Simulation summary

Formula  Space group  System  Functional  Remark  Mean atomic volume [Å3/atom]  experiment
MgSe  P42/mnm  +0.8% biaxial strain in the (100) plane  r2SCAN+D3(BJ)  -  27  -
ordered Al0.5Ga1.5CO  Fmm2  -  SCAN+rVV10  -  12  -
NbSi2C3  P3m1  -  optB88-vdW  -  12  -
ordered Mg0.5Cd0.5S0.25Te0.75  Cm  -3.6% biaxial strain in the (001) plane  r2SCAN meta-GGA  -  31  -
TiSe  P63/mmc  +0.5% uniaxial strain along [0001]  DFT (PBEsol)  -  17  unstrained TiSe (P63/mmc): volume 17.06 Å³/atom (diffraction)
β-cristobalite SiO2  I-42d  -  mBEEF  -  15  SiO2 (P3221): volume 12.55 Å³/atom (diffraction)
BiSO3F  P2_1/m  -  HSE06 hybrid DFT  -  18  -
Ga2SSe2  Cm  -  TM  doubtful: the cell isn't fully relaxed  23  -
ScGe2NbO8  I-4m2  -  DFT (PBEsol)  -  11  -
Hf2GeN4  I-42d  -1.2% uniaxial strain along [001]  DFT (PBEsol)  -  13  -
Mg2NbCu3  P4/mmm  -  r2SCAN+SOC  -  15  -
Ga2Al2N3Sb  Cmm2  -  r2SCAN meta-GGA  -  15  -
ordered Sr0.5Ca0.5O  P4/mmm  at 8 GPa  r2SCAN meta-GGA  -  15  -
SnGaAu2Sr  I-4m2  -  HSE06 hybrid DFT  -  24  -
WGe  P2_13  -  MACE-MPA-0 (machine-learned potential)  -  16  -
Mg3Pt6Co2Ni  C2/m  -  DFT (PBEsol)  -  14  -
luzonite (Cu3AsS4)  -  +2% uniaxial strain along [100]  r2SCAN meta-GGA  -  18  unstrained Cu3AsS4 (Pmn21): volume 18.27 Å³/atom (diffraction)
Ir4YCa  F-43m  +1% biaxial strain in the (001) plane  HISS  -  18  -
ZnPt2Sc  Fmmm  -  HISS  -  16  -
CsRb2KH4  P4/mmm  -3% biaxial strain in the (001) plane  N12  -  26  -
ordered Sn0.1Ge0.3Si0.6  R3m  -  r2SCAN0  -  22  -
ordered Al0.25In0.75P0.75Sb0.25  Pm  -  PET-MAD-S 1.6 (machine-learned potential)  -  26  -
GaN  P4_2/mnm  -  DFT (PBEsol)  -  12  GaN (P63mc): volume 11.52 Å³/atom (diffraction)
PbSbO2I  P2_1/m  -  DFT (PBEsol)  -  24  -
Mn2Ge  P6_3/mmc  +0.5% biaxial strain in the (0001) plane  OFR2  -  13  -
Be4IrAl  F-43m  -  DFT (PBEsol)  -  9  -
AlGa2BP4  I-42m  -  DFT (PBEsol)  -  18  -
SnHfO4  I4_1/amd  -  r2SCAN meta-GGA  -  13  -
Sr4AsBiO  I4mm  -  MACE-MPA-0+D3(BJ) (machine-learned potential)  -  29  -
D022 Al3Nb  -  -1.5% uniaxial strain along [100]  DFT-LDA  -  15  -
ordered In0.5Ga0.5P0.5Sb0.25As0.25  P2  -  HSE06 hybrid DFT  -  26  -
rhombohedral perovskite CoLaO3  -  -  r2SCAN+rVV10  -  11  CoLaO3 (Pm-3m): volume 11.15 Å³/atom (diffraction)